Calculated properties

formula, space group, system, functional, calculated minimum vertical band gap [eV], measured
rutile GeO₂, -, +1.6% uniaxial strain parallel to [100], HSE06@PBE, 3.390, "unstrained GeO2 (rutile, P42/mnm): band gap 4.68 eV (10 K, optical absorption)"
Mg₂O₃Zn, Immm, +2% biaxial strain parallel to (010), GW (G₀W₀@PBEsol), 4.858, -
CGe, R-3m, -, DFT-r2SCAN, 2.063, -
Bi₂MgO₆Ti, R-3, -, DFT-HSE06, 3.675, -
ordered GaSe₀.₂₅S₀.₇₅, P3m1, -2.4% biaxial strain parallel to (0001), GW (G₀W₀@PBE), 3.070, -
ordered KTa₀.₅Nb₀.₅O₃, Pm, -, BLYP, 2.135, -
CaHgPbSe3, P-6, -, PBE0@PBE, 1.593, -
CsH2PO4, P21/m, -1.5% uniaxial strain along [001], DFT-HSE06, 7.227, -